First-principles data

At the rev-vdW-DF2 level, MnBr2 in C2/m shows a shortest distance from Br to its first shell of neighbours of 2.673 Å and a longest distance from Br to its first shell of neighbours of 2.684 Å. According to PET-MAD-S 1.6+D3(BJ) (machine-learned potential), CaSe2 in I4/mmm, #139 (+2% uniaxial strain parallel to [001]) (remark: without LO-TO splitting) has a highest zone-center phonon frequency of 246 cm⁻¹. According to revPBE, a sheet of GeSb2SeTe3 (remark: doubtful) has an electron affinity of 4.67 eV. According to PET-OMat-S (machine-learned potential), NbMnB in P-62m has a lowest optical phonon at the zone centre (negative if imaginary) of 189.8 cm⁻¹. According to PBE, Zn3PbSn2P6 in P-4m2 has a lattice constant a of 4.076 Å, a lattice constant c of 17.09 Å, a density of 4.834 g/cm³, a mean distance to the nearest neighbour of 2.444 Å, a shortest distance from Pb to its first shell of neighbours of 2.626 Å and a longest distance from Pb to its first shell of neighbours of 2.626 Å. According to PET-MAD-S 1.6 (machine-learned potential), spinel zinc gallium oxide in Fd-3m, #227 (+1.2% uniaxial strain parallel to [111]) has a volume of 10.4 Å³ per atom. At the LDA level, rutile hafnium(IV) oxide (+1.2% (001) biaxial strain) shows a calculated band gap of 3.76 eV. Experimentally, unstrained HfO2 (phase not stated) has a band gap of 5.5 eV (bulk). At the PBE+D3(BJ) level, ZnSnO2 in P4mm (at 2 GPa) shows a lattice constant a of 3.854 Å, a lattice constant c of 4.188 Å, a density of 5.767 g/cm³ and a mean distance to the nearest neighbour of 2.063 Å. According to PBEsol, InGaAl2SbAs3 in Amm2, #38 has a formation energy of -0.27 eV per atom. According to r²SCAN, HfRhGe in P-62m, #189 (+2% uniaxial strain parallel to [0001]) has a density of states within about 0.2 eV of the Fermi level of 0.520 states/eV per atom, an energy relative to the unstrained cell of 2.762 meV/atom and a uniaxial stress, positive in tension of 3.203 GPa. According to HSE06, Cu2GaScO4 in P-3m1, #164 has a calculated band gap of 2.50 eV. At the PBE level, γ-MoC in P-6m2 (at 12 GPa) shows a density of states within about 0.2 eV of the Fermi level of 0.209 states/eV per atom, a mean Fermi velocity of 5.698 10⁵ m/s, a Drude plasma energy (mean over directions) of 4.302 eV, a Drude plasma energy (in the basal plane) of 4.458 eV, a Drude plasma energy (along c) of 3.972 eV and a resistivity times mean free path, ρλ (mean over directions) of 16.13 10⁻¹⁶ Ω m². At the PBE level, TaNbN2 in P-6m2, #187 (remark: doubtful) shows a density of states within about 0.2 eV of the Fermi level of 0.065 states/eV per atom. According to PBEsol+U, NiCO3 in R-3c (spins ferromagnetic) has a net magnetic moment of 0.40 μB per atom. At the rev-vdW-DF2 level, TaW2ReS8 in P2/m shows a formation energy of -0.72 eV per atom. According to CHGNet 0.3.0 (machine-learned potential), Mn2AlO4 in Imma (+1.5% biaxial strain in the (001) plane) has a volume of 11.1 Å³ per atom. According to PBE, HgZn5S6 in P3m1, #156 has a density of 4.701 g/cm³, a mean distance to the nearest neighbour of 2.370 Å, a lattice constant a of 3.899 Å, a lattice constant c of 19.32 Å and a mean distance from the Hg site to its 4 nearest neighbours of 2.542 Å. According to PBE0, LiMnNbO4 in P4322, #95 has a largest spin moment on one atom of 4.558 μB. At the SCAN level, an ultrathin sheet of Tl2AlGaSe2Te2 (remark: doubtful) shows an electron affinity of 4.76 eV. According to PET-OMat-S (machine-learned potential), AgScSSe in Cc, #9 has a bulk modulus of 51 GPa. According to SevenNet-l3i5+D3(BJ) (machine-learned potential), CsCl-type caesium auride (+2.4% uniaxial strain parallel to [001]) has an energy relative to the unstrained cell of 1.270 meV/atom and a uniaxial stress, positive in tension of 0.443 GPa. At the PBEsol level, NbMnSi in P-62m (-1.5% biaxial strain in the (0001) plane) shows a volume of 13.3 Å³ per atom. In the lab, unstrained NbMnSi (P-62m) shows a volume of 14.07 Å³/atom (diffraction). At the LDA level, Sr2TiNbO6 in P4/mmm, #123 shows a density of states within about 0.2 eV of the Fermi level of 0.196 states/eV per atom. At the PBEsol level, Ca2InTaO6 in P4/mmm shows a calculated band gap of 1.22 eV.